First-principles data

| Compound | Space group | Case | experiment | Method | Result |
|---|---|---|---|---|---|
| sodalite-type zinc(II) oxide | - | F_O, 1 in every 12 substituted | - | DFT-r2SCAN | lattice constant a 5.631 Å; mean distance from the doped site to its 4 nearest neighbours 2.178 Å; change in volume per atom 2.009 % |
| La₂Zn₃Ga₄Sn | C222 | Li_Ga (site 2 of 3), 1 in every 12 substituted | - | DFT-r2SCAN | lattice constant a 6.200 Å; lattice constant b 6.202 Å; lattice constant c 10.71 Å; mean distance from the doped site to its 4 nearest neighbours 2.570 Å; change in volume per atom -0.075 % |
| Ba₃Cu₄Sb₄ | P1̄ | - | - | DFT-PBEsol | lattice constant a 4.543 Å; lattice constant b 4.739 Å; lattice constant c 13.47 Å |
| Si7C | I-42m | B substituting for C, 1 in 8 | - | DFT-r2SCAN | lattice constant a 5.183 Å; lattice constant c 10.29 Å; mean distance from the doped site to its 4 nearest neighbours 2.017 Å; change in volume per atom 0.612 % |
| Nb₄Sn₃ | I4/mmm | Ga_Sn (14-fold site), 1 in every 15 substituted | - | DFT-r2SCAN | lattice constant a 3.596 Å; lattice constant c 21.06 Å; mean distance from the doped site to its 14 nearest neighbours 3.144 Å; change in volume per atom -0.849 % |
| TiO | P-62m | - | a = 4.994, c = 2.877 Å (single crystal, X-ray diffraction) | DFT-r2SCAN | lattice constant a 4.979 Å; lattice constant c 2.867 Å |
| Mg₂Zn₅S₇ | R3m | Ag_Mg (site 2 of 2), 1 in every 6 substituted | - | DFT-r2SCAN | lattice constant a 3.848 Å; lattice constant c 66.97 Å; mean distance from the doped site to its 4 nearest neighbours 2.486 Å; change in volume per atom 0.085 % |
| Cd₆STe₅ | C222 | As_Te (site 1 of 3), 1 in every 20 substituted | - | DFT-r2SCAN | lattice constant a 6.431 Å; lattice constant b 19.20 Å; lattice constant c 6.426 Å; mean distance from the doped site to its 4 nearest neighbours 2.593 Å; change in volume per atom -1.007 % |
| monoclinic aluminium niobate | C2/m | Hf_Al, dopant: Hf, 12.5% | - | DFT-r2SCAN | lattice constant a 12.23 Å; lattice constant b 3.787 Å; lattice constant c 6.561 Å; mean distance from the doped site to its 6 nearest neighbours 2.057 Å; change in volume per atom 2.485 % |
| Ti4MoC5 | R-3m | W substituting for Ti (site 1 of 2), 1 in 16 | - | DFT-r2SCAN | lattice constant a 3.056 Å; lattice constant c 37.63 Å; mean distance from the doped site to its 6 nearest neighbours 2.155 Å; change in volume per atom -0.064 % |
| TiPd₃Zn₄ | P4/mmm | - | - | DFT-r2SCAN | lattice constant a 3.061 Å; lattice constant c 12.25 Å; density 9.098 g/cm³; mean distance to the nearest neighbour 2.634 Å; mean distance from Ti to its 14 nearest neighbours 2.885 Å |
| 1T-PtSe2 | P-3m1 | Be substituting for Pt, 1 in 9 | - | r2SCAN+D3(BJ) | lattice constant a 3.713 Å; lattice constant c 5.104 Å; mean distance from the doped site to its 6 nearest neighbours 2.439 Å; change in volume per atom -3.895 % |